Simulation summary

Formula, Symmetry, Case, Functional, Remark, Result, experimental value
As3Ga2In4Sb3, P3m1, "neutral interstitial Sb, calculated in a cell of 36 atoms", HSE06 hybrid DFT, -, theoretical widest gap near the Fermi level 0.379 eV; theoretical gap between filled and empty levels 0.000 eV, -
Ga4GeSb2Te, I-42m, "substitutional In on the Ga site, site fraction 1/16", HSE06 hybrid DFT, -, theoretical widest gap near the Fermi level 0.778 eV; theoretical gap between filled and empty levels 0.778 eV, -
Al2As7Ga2In3, I-4m2, "neutral Al-on-Ga antisite, calculated in a cell of 28 atoms", PBEsol0, -, theoretical widest gap near the Fermi level 1.777 eV; theoretical gap between filled and empty levels 1.777 eV, -
AlCu2GaO4, Imm2, "substitutional Hg on the Cu site (site 2 of 3), site fraction 1/8", r2SCAN meta-GGA, -, theoretical widest gap near the Fermi level 0.655 eV; theoretical gap between filled and empty levels 0.083 eV, "undoped CuAl0.5Ga0.5O2 (alloy, R-3m): band gap = 2.84 eV (optical absorption)"
GeO8Zr3, I-42m, "substitutional Be on the Ge site, site fraction 1/4", r2SCAN+D3(BJ), -, theoretical widest gap near the Fermi level 3.180 eV; theoretical gap between filled and empty levels 0.102 eV, -
Sb3ScSe3Te3, Cm, -, B1WC, -, theoretical widest gap near the Fermi level 0.896 eV; theoretical gap between filled and empty levels 0.896 eV, -
coesite (O2Si), C2/c, -, B3PW91, -, theoretical widest gap near the Fermi level 7.972 eV; theoretical gap between filled and empty levels 7.972 eV, O2Si (phase not stated): band gap = 9.0 eV (indirect)
P2S6Zr, P4_2/m, "substitutional C on the P site, site fraction 1/8", HSE06 hybrid DFT, -, theoretical widest gap near the Fermi level 2.299 eV; theoretical gap between filled and empty levels 0.000 eV, -
As3Ga3In4Sb4, P1, -, HSE06 hybrid DFT, -, theoretical widest gap near the Fermi level 0.344 eV; theoretical gap between filled and empty levels 0.344 eV, -
Bi2Ge2Te5, R3m, "substitutional Mg on the Bi site (site 1 of 2), Mg doping level: 12.5%", r2SCAN+rVV10, -, theoretical widest gap near the Fermi level 0.528 eV; theoretical gap between filled and empty levels 0.000 eV, -
BeHg3Te6Zn2, Cm, "neutral missing Zn atom (site 2 of 2), calculated in a cell of 36 atoms", HSE06 hybrid DFT, "doubtful: the k-mesh, or the interpolation on it, may be too coarse", theoretical widest gap near the Fermi level 1.044 eV, -
Mg3O8V2, Cmce, -, HSE03, -, theoretical widest gap near the Fermi level 4.689 eV; theoretical gap between filled and empty levels 4.689 eV, "optical gap = 3.85 eV (fundamental absorption boundary, optical absorption)"
chalcopyrite AgAlSe2, -, "substitutional O on the Se site, site fraction 1/16", HSE06 hybrid DFT, -, theoretical widest gap near the Fermi level 2.248 eV; theoretical gap between filled and empty levels 2.248 eV, "undoped AgAlSe2 (chalcopyrite, I-42d): band gap = 2.55 eV"
Sb2SeTe2, P-1, "neutral missing Sb atom (next to 1 Se and 5 Te), calculated in a cell of 30 atoms", HSE06+D3(BJ), -, theoretical widest gap near the Fermi level 0.487 eV; theoretical gap between filled and empty levels 0.000 eV, "undoped Sb2SeTe2 (alloy, R-3m): band gap = 0.24 eV (300 K, infrared transmission)"
AlO3Sc perovskite, Pnma, "substitutional Co on the Sc site, site fraction 1/8", GW (G₀W₀@r2SCAN), doubtful, theoretical widest gap near the Fermi level 2.777 eV, -
Al2ClITe2, Cm, -, RS-DDH, -, theoretical widest gap near the Fermi level 3.222 eV; theoretical gap between filled and empty levels 3.222 eV, -
CdTe2Zn, P3m1, "substitutional Ag on the Zn site, site fraction 1/9", HSE06 hybrid DFT, -, theoretical widest gap near the Fermi level 1.591 eV; theoretical gap between filled and empty levels 0.000 eV, -
Cd5S4Te2Zn, P3m1, -, HSEsol, -, theoretical widest gap near the Fermi level 0.593 eV; theoretical gap between filled and empty levels 0.593 eV, -
Ca3O12Sn4Sr, Pm, -, DD-r2SCANH, -, theoretical widest gap near the Fermi level 5.173 eV; theoretical gap between filled and empty levels 5.173 eV, -
Ag3AsSe4, Pmn2_1, "substitutional Bi on the As site, site fraction 1/4", HISS, doubtful, theoretical widest gap near the Fermi level 0.915 eV, -
Al6As7Ga, I-4m2, "neutral missing As atom (site 1 of 4), calculated in a cell of 28 atoms", SCAN+rVV10, -, theoretical widest gap near the Fermi level 0.392 eV; theoretical gap between filled and empty levels 0.000 eV, -
Ag2Al2SSe3, C2, -, SCAN0, -, theoretical widest gap near the Fermi level 3.456 eV; theoretical gap between filled and empty levels 3.456 eV, -
ScIn2N3, P3m1, -, HSE06 hybrid DFT, -, theoretical widest gap near the Fermi level 1.664 eV; theoretical gap between filled and empty levels 1.664 eV, -
MgSc2GeO6, R3, "Y substituting for Sc (site 1 of 2), 1 in 14", HSE06 hybrid DFT, -, theoretical widest gap near the Fermi level 6.244 eV; theoretical gap between filled and empty levels 6.244 eV, -
grossite (Al4CaO7), -, "substitutional Cu on the Al site (site 2 of 2), site fraction 1/16", HSE06 hybrid DFT, -, theoretical widest gap near the Fermi level 3.034 eV; theoretical gap between filled and empty levels 2.227 eV; net spin moment of the cell 2 μB; largest spin moment on one atom 1.060 μB, -
ZnTe, P6422, "Br substituting for Te, 1 in 12", PBEsol+D3(BJ), -, theoretical widest gap near the Fermi level 0.503 eV; theoretical gap between filled and empty levels 0.000 eV, undoped ZnTe (F-43m): band gap = 2.2 eV (approximate)
Na3OPS3, Cmc2_1, "substitutional Se on the S site (5-fold site), Se doping level: 8.33%", PBE0-1/3, -, theoretical widest gap near the Fermi level 5.217 eV; theoretical gap between filled and empty levels 5.217 eV, -
Br3CaCs, Cmcm, -, r2SCAN+D3(BJ)-ATM, -, theoretical widest gap near the Fermi level 4.931 eV; theoretical gap between filled and empty levels 4.931 eV, -
orthorhombic CuGeO3, -, -, r2SCAN0, not the ground state, theoretical widest gap near the Fermi level 4.534 eV; theoretical gap between filled and empty levels 4.534 eV; largest spin moment on one atom 0.808 μB, "optical gap = 3.5 eV (roughly, at an unstated temperature, from the absorption edge)"
Ag2AlGaO4, I-4, -, HSE06 hybrid DFT, -, theoretical widest gap near the Fermi level 2.003 eV; theoretical gap between filled and empty levels 2.003 eV, -
NbO5Ta, C2, "substitutional N on the O site (site 2 of 6), N doping level: 5%", GW (G₀W₀@r2SCAN), -, theoretical widest gap near the Fermi level 1.803 eV; theoretical gap between filled and empty levels 1.408 eV, -
CuAlTe2, I-42d, "Hf substituting for Cu, 1 in 10", HSE06 hybrid DFT, doubtful, theoretical widest gap near the Fermi level 1.058 eV, "undoped CuAlTe2 (chalcopyrite, I-42d): band gap = 2.06 eV (300 K)"